First-principles data

Task: estimate the GGA-PBEsol result for cubic KZnF3 ((001)-plane biaxial strain: +1.5%).
Answer: E_strained − E_unstrained 2.031 meV per atom and average in-plane stress (σ_xx + σ_yy)/2 (tensile > 0) 2.074 GPa

Q: What does HSE03 give for TiAg2Au (Fmmm, #69)?
A: The calculated band gap E_g is 0.00 eV.

Q: What does GGA-PBEsol give for Ba2BiTaO6 (C2/m) (-1% uniaxial strain along [001]) (remark: without LO-TO splitting)?
A: The highest optical phonon frequency at Γ is 763 cm^-1.

Q: What does GGA-PBEsol give for Al2Cu (C2/c, #15)?
A: The volume is 14.3 Å³/atom.
Experimentally, Al2Cu (I4/mcm) has a volume of 14.96 Å³/atom (diffraction).